Calculated properties

[r²SCAN+rVV10] cubic CsSnBr3 (Pm-3m): volume = 38 Å³/atom
[r²SCAN] KSn2BrF4 (P4/mmm): formation energy = -2.3 eV/atom
[r²SCAN] Cu1 La1 S1 Te1 (P2_1/c, #14): volume = 24 Å³/atom [expt.: volume = 23.46 Å³/atom (153 K, diffraction)]
[a calculation of effective masses (r²SCAN on HSE06's structure, without spin-orbit coupling)] Zn2As2O7 (C2/m): hole mass in the lightest direction = 0.92 mₑ, hole mass in the heaviest direction = 7.14 mₑ, holes' distance to the next band at their edge = 0.62 eV, electrons' least distance to the next band, among the states near their edge = 4.37 eV, holes' least distance to the next band, among the states near their edge = 0.48 eV
[isotropic Eliashberg theory in r²SCAN] A15 Nb3Sn (Pm-3n, #223): superconducting temperature by isotropic Eliashberg theory in r2SCAN = 22.3 K [expt.: superconducting temperature = 18.3 K (maximum value)]
[GGA-PBEsol] Ba4Mo5O15 (P4/m): volume = 13 Å³/atom
[r²SCAN] ZnSc2S4 thiospinel: density = 3.26 g/cm³, energy above competing phases = 3 meV/atom, cohesive energy = 4.90 eV/atom
[r²SCAN+rVV10] Au1 Hg1 P1 (F-43m, #216): magnetic moment = 0.0 μB/atom